Calculated properties

Task: estimate the PBE+D3 result for CrC6O6 (space group Pnma) (remark: D3 may have made this false).
Answer: formation energy -0.76 eV atom⁻¹

Task: estimate the B3LYP result for bcc iron.
Answer: lattice parameter along the a axis 2.922 Å
As measured, Fe (Im-3m) has a = 2.866 Å (bcc).

Q: What does r²SCAN0 give for holmium orthoferrite perovskite (remark: 4f levels left out)?
A: The calculated band gap is 5.14 eV.
Experiment gives it a band gap of 2.07 eV (orthorhombic GdFeO3-type perovskite, powder, 300 K, UV-Vis-NIR absorption).

Task: estimate the r²SCAN0 result for aluminum oxychloride (AlOCl) (space group Pmmn).
Answer: calculated band gap 8.71 eV

Task: estimate the GGA-PBE result for Ce₆Si₄S₁₇ (space group P1̄).
Answer: cell volume per atom 24.0 Å³/atom
Experimentally, Ce6Si4S17 (P-1) has a volume of 23.41 Å³/atom (diffraction).

Q: What does vdW-DF-cx give for CsCl-type TlI (space group Pm-3m)?
A: The lattice parameter along the a axis is 4.155 Å.
In the lab, TlI (Pm-3m) shows a = 4.198 Å (CsCl type).

Task: estimate the vdW-DF3-opt2 result for thorium oxyselenide (ThOSe) (space group P4/nmm).
Answer: lattice parameter along the a axis 4.023 Å and c-axis lattice parameter 7.042 Å
In experiments on ThOSe (P4/nmm), a = 4.038, c = 7.03 Å (diffraction).

Task: estimate the PBE+D3 result for zinc selenite (ZnSeO₃) (space group Pbca).
Answer: formation energy -1.09 eV atom⁻¹
Experimentally, ZnSeO3 (phase not stated) has a formation enthalpy of -155.9 kcal/mol, or -1.352 eV/atom (298 K).